formula & symmetry & functional & remark & computed band gap E_g in the photovoltaic cell [eV] & lab value \\
\hline
orthorhombic ordered Mg₀.₅Hg₀.₅Se & Pmn2₁, orthorhombic & HSE06, with r2SCAN's spin-orbit correction & - & 1.31 & - \\
Cu2MgGeTe4 & I-42m & HSE06, with r2SCAN's spin-orbit correction & - & 0.72 & - \\
monoclinic PbBiSe₂Br & C2/m, monoclinic & HSE06, with r2SCAN's spin-orbit correction & - & 1.07 & - \\
Ruddlesden–Popper Sr₃Ti₂O₇ & - & HSE06, with r2SCAN's spin-orbit correction & - & 3.45 & band gap 3.2 eV (layered perovskite) \\
rhombohedral ordered ZnSe₀.₈S₀.₂ & R3m, rhombohedral & HSE06, with r2SCAN's spin-orbit correction & - & 2.43 & ZnSe0.8S0.2 (P63mc): band gap 2.84 eV (nanostructure, UV-vis absorption edge) \\
orthorhombic Ag₃AsS₄ & Pmn2₁, orthorhombic & HSE06, with r2SCAN's spin-orbit correction & - & 1.70 & - \\
orthorhombic K₂SiAs₂ & Ibam, orthorhombic & HSE06, with r2SCAN's spin-orbit correction & - & 1.70 & - \\
rhombohedral TiGeO₃ & R-3, rhombohedral & HSE06, with r2SCAN's spin-orbit correction & - & 1.93 & - \\
orthorhombic Sr₂Sn & Pnma, orthorhombic & HSE06, with r2SCAN's spin-orbit correction & - & 0.57 & - \\
monoclinic ordered MgSiAs₀.₅P₁.₅ & C2, monoclinic & HSE06, with r2SCAN's spin-orbit correction & - & 1.92 & - \\
orthorhombic CaBi₂O₅ & Pbca, orthorhombic & HSE06, with r2SCAN's spin-orbit correction & - & 1.69 & - \\
PtGeSe & Pca21 & HSE06, with r2SCAN's spin-orbit correction & - & 0.91 & - \\
Ag2SiS3 & P21/c & HSE06, with r2SCAN's spin-orbit correction & - & 2.51 & - \\
monoclinic Ba₂SiSe₄ & P2₁/m, monoclinic & HSE06, with r2SCAN's spin-orbit correction & - & 3.20 & - \\
monoclinic ordered ZnSnSb₀.₅P₁.₅ & C2, monoclinic & HSE06, with r2SCAN's spin-orbit correction & - & 1.00 & - \\
SmHO & F-43m & HSE06, without spin-orbit coupling & 4f levels left out & 4.72 & - \\